First-principles data

compound	space group	system	experiment	functional	remark	result
Li2CrO3	No. 15	-	-	r2SCAN+U	-	net spin moment 0.00 μB per atom
CuSc16Ge7Se32	No. 215	-	-	HSEsol	-	atomic volume 24.6 A^3/atom
Ca2Ni3Ge2	No. 51	(102)-oriented surface, no spin	-	r2SCAN	perhaps lowered by a distortion	γ_surf 1.23 J/m²
UPtAl	P-62m	-	ordered moment 1.18 μB (for U, 2 K, polarised neutron diffraction in 9.6 T), saturation moment per atom 0.46 μB (magnetisation along the easy c axis)	r2SCAN	-	site magnetic moment (max.) 2.16 μ_B; magnetisation μ_0M 0.00 T; absolute spin polarisation at the Fermi level 0.00 %; E(lowest non-FM order) − E(FM) -5 meV per magnetic atom
La2MnVO6	P21/c	-	-	r2SCAN	-	atomic volume 12.3 A^3/atom
Bi15Sc16WO48	No. 146	-	-	r2SCAN	-	atomic volume 13.6 A^3/atom
CdBe2S3	No. 43	-	-	r2SCAN+rVV10	-	atomic volume 17.4 A^3/atom
HfZn	Cmcm	-	-	r2SCAN	-	modulus of elasticity in shear 70 GPa; elastic modulus 176 GPa
Ti2MnFe3	No. 194	-	-	r2SCAN	-	calculated bandgap energy 0.00 eV
Tl2NpF6	No. 15	-	-	r2SCAN	the magnetic order is undecided	net spin moment 0.33 μB per atom
Fe4Pt	No. 87	(310)-oriented surface	-	RPBE	-	RPBE molecular adsorption energy of N2 -0.30 eV
Ti3CSe	No. 63	-	-	r2SCAN	-	B_0 154 GPa
beta-NaFeO2-type LiGaS2	-	-	band gap 4.15 eV	HSE06	-	calculated bandgap energy 4.30 eV
Sr2GaTaO6	I4/m	-	-	r2SCAN	-	electronic dielectric permittivity ε_el (r2SCAN meta-GGA) 4.17
Ir2Si	No. 62	-	-	r2SCAN	-	modulus of elasticity in shear 118 GPa; elastic modulus 314 GPa
HfTi2O6	C2/m	(10-1) surface	-	r2SCAN	-	γ_surf 0.92 J/m²
ZnSc6S4	C2/m	(131) surface	-	r2SCAN	on (131), with the saddle 0.14 eV below the gas	kinetic barrier to dissociative adsorption of NH3 gas with the r2SCAN meta-GGA 0.00 eV
Ta2Nb2C3	No. 12	-	-	r2SCAN	-	formation energy per atom -0.69 eV/atom
Rb2CeMnO4	No. 10	-	-	r2SCAN+U	-	density ρ 5.38 g cm⁻³; formation energy with respect to competing phases 57 meV/atom
NaTi2(AsO4)3	No. 167	-	-	r2SCAN	-	formation energy per atom -2.09 eV/atom
YAgTe2	P-421m	-	-	r2SCAN+rVV10	-	atomic volume 29.3 A^3/atom
Heusler Ni2NbGa	-	(331)-oriented surface, no spin	-	PBEsol	-	work function φ 4.69 eV
TiMoTc	No. 63	(061)-oriented surface	-	r2SCAN+rVV10	-	γ_surf 3.51 J/m²
Pd9Si2	No. 62	(011)-oriented surface	-	r2SCAN	-	γ_surf 1.61 J/m²
BaZn2O3	No. 71	-	-	HSE06 with spin-orbit coupling where it matters, at 300 K	-	electron density-of-states effective mass (HSE06) 0.33 m0
Mg2C	Fm-3m	interstitial Ni	-	the study of a defect (r2SCAN, against HSE06's band edges)	-	E_form (mid-gap Fermi level, growth conditions favoring the defect) 2.99 eV; energy to form the interstitial from its elemental reservoir at a mid-gap Fermi level 2.62 eV
HgTaTe2	R-3m	(0001) surface	-	r2SCAN+rVV10	-	γ_surf 0.23 J/m²
LiNb3O8	P21/c	Mg on Nb's site	-	the study of a defect in DD-RSH-CAM (with r2SCAN's lattice and size correction)	-	donor level below the CBM (DD-RSH-CAM) 3.64 eV; defect acceptor level above the VBM (DD-RSH-CAM) 2.66 eV; depth of the deepest CTL from the closest band edge (DD-RSH-CAM functional) 2.66 eV
Ti5Se4	No. 87	no spin	-	r2SCAN	-	atomic volume 18.2 A^3/atom
MgTi3N	Pm-3m	(100) surface	-	r2SCAN	-	r²SCAN adsorption energy of H -0.90 eV
Ca4N2S	No. 141	-	-	r2SCAN+rVV10	-	formation energy per atom -1.38 eV/atom
tungstenite (WS2)	No. 194	(0001)-oriented surface	WS2 (R3m): ionisation energy 5.74 eV (film, 1 layer)	r2SCAN+rVV10	-	valence band maximum below the vacuum level 5.53 eV